Simulation summary

[MACE-MPA-0+D3(BJ) (machine-learned potential)] K3Cl2Br (P-6m2, No. 187), P-6m2 ordered phase, 38% dissimilar pairs: cell volume per atom = 32.7 Å³/atom
[GGA-PBEsol] K4ZnAsP (R3m, No. 160), -1.5% [11-20] uniaxial strain: cell volume per atom = 34.2 Å³/atom
[GGA-PBE] vacancy-ordered double perovskite cesium hexachlorotungstate(IV) (Fm-3m, No. 225): cell volume per atom = 29.9 Å³/atom; vs measured: volume = 29.87 Å³/atom (293 K, diffraction)
[GFN1-xTB (tight binding)] GeSi3C3Sn (P3m1, No. 156), +1% [1-100] uniaxial strain: cell volume per atom = 14.4 Å³/atom
[MS2] ordered Ga2.5Al0.5N2P (Cm, No. 8), +1% isotropic strain within the (001) plane: cell volume per atom = 13.8 Å³/atom
[LDA] boron monophosphide (Fmm2, No. 42): cell volume per atom = 15.9 Å³/atom; vs measured: BP (F-43m): volume = 11.68 Å³/atom (diffraction)
[LDA] PbSi5C6 (P3m1, No. 156), -2.4% isotropic strain within the (0001) plane: cell volume per atom = 10.7 Å³/atom
[GGA-PBEsol] LiNbS3 (R-3, No. 148): cell volume per atom = 18.9 Å³/atom
[MACE-MPA-0+D3(BJ) (machine-learned potential)] wurtzite cadmium(II) telluride (P63mc, No. 186): cell volume per atom = 35.1 Å³/atom; vs measured: CdTe (F-43m): volume = 34.01 Å³/atom (diffraction)
[AM05] δ′-niobium(III) nitride (P63/mmc, No. 194), initial space group P63/mmc: cell volume per atom = 10.6 Å³/atom; vs measured: volume = 10.55 Å³/atom (diffraction)
[PET-OMat-S (machine-learned potential)] La2Sc2Si3 (P-6m2, No. 187), external pressure of 1.5 GPa: cell volume per atom = 28.3 Å³/atom
[rev-vdW-DF2] Cr2AsBr2I (Pmm2, No. 25): cell volume per atom = 25.0 Å³/atom
[GGA-PBEsol] ordered Sn0.25Ge0.75Te (C2/m, No. 12), -0.8% [001] uniaxial strain: cell volume per atom = 26.8 Å³/atom
[PBE+D3(BJ)] WPtS2Te2 (P-6m2, No. 187): cell volume per atom = 21.0 Å³/atom
[GGA-PBE] PtNiAl2 (Pmn21, No. 31), -3% isotropic strain within the (100) plane: cell volume per atom = 13.6 Å³/atom
[MS2] zinc-blende Sn0.5Ge0.5: cell volume per atom = 28.4 Å³/atom
[rev-vdW-DF2] PbSn5O6 (P4mm, No. 99): cell volume per atom = 18.4 Å³/atom
[GGA-PBEsol] ScNiO3 (P4mm, No. 99), external pressure of 3 GPa: cell volume per atom = 10.2 Å³/atom
[GGA-PBEsol] HfZr2MoC2N2 (Cm, No. 8), +0.75% isotropic strain within the (001) plane: cell volume per atom = 12.2 Å³/atom
[LDA] zinc-blende Si0.5Ge0.5 (F-43m, No. 216), external pressure of 1 GPa: cell volume per atom = 20.5 Å³/atom
[GGA-PBEsol] AuSn2Sb2 (Aea2, No. 41): cell volume per atom = 25.4 Å³/atom
[SevenNet-l3i5 (machine-learned potential)] ScBiAl2O6 (R3, No. 146), +3% isotropic strain within the (0001) plane: cell volume per atom = 11.1 Å³/atom
[GGA-PBEsol] CoAl2 (Cmcm, No. 63): cell volume per atom = 12.6 Å³/atom
[GGA-PBEsol] InAlN2 (P3m1), +1.6% biaxial strain in the (0001) plane: cell volume per atom = 13.2 Å³/atom
[rev-vdW-DF2] Ge2SbGaTe5 (P3m1, No. 156), +1.5% isotropic strain within the (0001) plane: cell volume per atom = 28.7 Å³/atom
[GGA-PBEsol] MnP-type NiSi (Pnma), -0.8% biaxial strain in the (001) plane: cell volume per atom = 11.7 Å³/atom; vs measured: unstrained NiSi (Pnma): volume = 12.09 Å³/atom (diffraction)
[r²SCAN] MgCu7S6Se2 (P3m1, No. 156): cell volume per atom = 18.6 Å³/atom
[PET-OMAD-S+D3(BJ) (machine-learned potential)] SbSBr (Pnma), +2% biaxial strain in the (010) plane: cell volume per atom = 24.7 Å³/atom; vs measured: unstrained SbSBr (Pnma): volume = 26.01 Å³/atom (diffraction)
[GGA-PBE] CoNiSn2 (Pmm2, No. 25), -1.2% [100] uniaxial strain: cell volume per atom = 16.7 Å³/atom
[LDA] α-LiFeO2-type lithium indate, +1% [001] uniaxial strain: cell volume per atom = 10.6 Å³/atom
[GGA-PBE] MgYGaO4 (I4mm, No. 107): cell volume per atom = 11.7 Å³/atom
[GGA-PBEsol] Nb2Si3C5 (R3m, No. 160): cell volume per atom = 11.8 Å³/atom